| compound | symmetry | system | theory | E<sub>vac</sub> − E<sub>CBM</sub> [eV] | measured |
|---|---|---|---|---|---|
| (110)-oriented Ruddlesden-Popper CdRb<sub>2</sub>Cl<sub>4</sub> surface | - | top layer half a layer of Cl, then Rb<sub>2</sub>CdCl<sub>2</sub>, from the bulk band edges | r2SCAN+rVV10 | 3.6 | - |
| (100)-oriented orthorhombic AlCsBr<sub>4</sub> surface | Pnma | top layer Br, then Cs, from the bulk band edges | hybrid DFT (HSE06) | 1.6 | - |
| (100)-oriented orthorhombic MgBa<sub>2</sub>As<sub>2</sub> surface | Cmc2<sub>1</sub> | top layer MgBa2As2, then MgBa2As2, from the bulk band edges | r2SCAN+rVV10 | 2.4 | - |
| (111)-oriented monoclinic CdCu<sub>2</sub>SiSeS<sub>3</sub> surface | Cm | top layer S, then Si, from the bulk band edges | DFT (r2SCAN) | 4.1 | - |
| Zn2MnPd2O8 | C2/m | (31-1) surface, ending in O over O and PdO, from the bulk band edges | DFT (r2SCAN) | 5.4 | - |
| (001)-oriented orthorhombic RhLi<sub>3</sub>H<sub>6</sub> surface | Pnma | top layer H, then half a layer of Li and 2 H, from the bulk band edges | DFT (r2SCAN) | 2.7 | - |
| (010)-oriented orthorhombic Y<sub>4</sub>GeO<sub>8</sub> surface | Pnma | top layer half a layer of O, then half a layer of Y, half a layer of Y, half a layer of O and O, from the bulk band edges | DFT (r2SCAN) | 1.0 | - |
| (10-10)-oriented trigonal CeCs<sub>2</sub>Cl<sub>6</sub> surface | P-3m1 | top layer CsCl, then 2 Cl, from the bulk band edges | hybrid DFT (HSE06) | 4.2 | - |
| (100)-oriented tetragonal ZrMgN<sub>2</sub> surface | I4<sub>1</sub>/amd | top layer ZrMgN2, then ZrMgN2, from the bulk band edges | DFT (r2SCAN) | 3.2 | - |
| (110)-oriented xenotime YPO<sub>4</sub> surface | I4<sub>1</sub>/amd | top layer 2 O, then YP, from the bulk band edges | hybrid DFT (HSE06) | 1.1 | - |
| Gd3BiO7 | P-1 | (010) surface, ending in O over O and 2 O, from the bulk band edges | DFT (r2SCAN) | 4.2 | - |
| (101)-oriented tetragonal NiCa<sub>2</sub>N<sub>2</sub> surface | I4/mmm | top layer Ca, then N, from the bulk band edges | hybrid DFT (HSE06) | 0.6 | - |
| β-SnSe | Cmcm | (131) surface, ending in Sn over Se, from the bulk band edges | hybrid DFT (HSE06) | 4.1 | SnSe (orthorhombic (GeS-type, Pnma)): electron affinity 4.03 eV ((100) face, photoemission plus optical absorption) |
| (11-20)-oriented rhombohedral BaGeF<sub>6</sub> surface | R-3m | top layer 2 F, then BaGeF<sub>2</sub>, from the bulk band edges | DFT (r2SCAN) | 2.5 | - |
| (010)-oriented orthorhombic CuBaTe<sub>2</sub>O<sub>7</sub> surface | Ama2 | top layer Ba, then 2 O, from the bulk band edges | DFT (r2SCAN) | 2.8 | - |
| Ca2BiO2(AsO4) | Cmc21 | (130) surface, ending in CaO over O, from the bulk band edges | DFT (r2SCAN) | 1.8 | - |
| (110)-oriented monoclinic SrLaO<sub>4</sub> surface | Cm | top layer O, then O and La, from the bulk band edges | hybrid DFT (HSE06) | 5.5 | - |
| (10-1)-oriented triclinic C<sub>16</sub>H<sub>20</sub>Cl<sub>2</sub>FeMnN<sub>6</sub>O<sub>2</sub> surface | P-1 | top layer 3 H, then H, from the bulk band edges | hybrid DFT (HSE06) | 0.8 | - |
| (102)-oriented tetragonal Cu<sub>2</sub>Bi<sub>2</sub>O<sub>2</sub>TeS surface | P4mm | top layer Cu, then O and S, from the bulk band edges | DFT (r2SCAN) | 4.0 | - |
| Ni2W(CN)8 | I4/mcm | (112) surface, ending in 2 C over 2 N, from the bulk band edges | hybrid DFT (HSE06) | 3.3 | - |
| (101)-oriented scheelite-type HfGeO<sub>4</sub> surface | - | top layer HfO, then O, from the bulk band edges | DFT (r2SCAN) | 1.9 | - |
| (110)-oriented monoclinic SbF<sub>5</sub> surface | C2/c | top layer F, then F, F, F and F, from the bulk band edges | r2SCAN+rVV10 | 6.1 | - |
| (010)-oriented triclinic NbTiSbO<sub>6</sub> surface | P-1 | top layer O, then O and O, from the bulk band edges | hybrid DFT (HSE06) | 4.3 | - |
| (010)-oriented orthorhombic WY<sub>2</sub>O<sub>6</sub> surface | P2<sub>1</sub>2<sub>1</sub>2<sub>1</sub> | top layer Y, then O, from the bulk band edges | DFT (r2SCAN) | 3.3 | - |
| BiMnS2Cl | Pnma | (001) surface, ending in Mn over S, from the bulk band edges | hybrid DFT (HSE06) | 4.2 | - |
| (10-1)-oriented monoclinic MnNaF<sub>4</sub> surface | P2<sub>1</sub>/c | top layer F, then F and NaMn, from the bulk band edges | hybrid DFT (HSE06) | 4.7 | - |
| (010)-oriented beta-CaB<sub>4</sub>O<sub>7</sub> surface | - | top layer 2 O, then CaB<sub>2</sub>, from the bulk band edges | DFT (r2SCAN) | 0.3 | - |
| (100)-oriented cubic HfCa<sub>6</sub>O<sub>8</sub> surface | Fm-3m | top layer O, then Ca<sub>4</sub>O<sub>2</sub>, from the bulk band edges | hybrid DFT (HSE06) | -0.4 | - |
| (10-11)-oriented rhombohedral Al<sub>3</sub>Ba<sub>3</sub>P<sub>5</sub> surface | R-3c | top layer Al, then Al and P, from the bulk band edges | r2SCAN+rVV10 | 3.1 | - |
| NbS3-I | P-1 | (10-2) surface, ending in S over half a plane of S, S, S, half a plane of Nb, S, S, S, half a plane of S and S, from the bulk band edges | hybrid DFT (HSE06) | 4.1 | - |
| (210)-oriented monoclinic BiTeO<sub>3</sub>I surface | P2<sub>1</sub>/c | top layer Bi, then BiTeO<sub>2</sub>, from the bulk band edges | hybrid DFT (HSE06) | 2.6 | - |
| HfSnO4 | Cmmm | (100) surface, ending in O over HfSnO2, from the bulk band edges | hybrid DFT (HSE06) | 4.5 | - |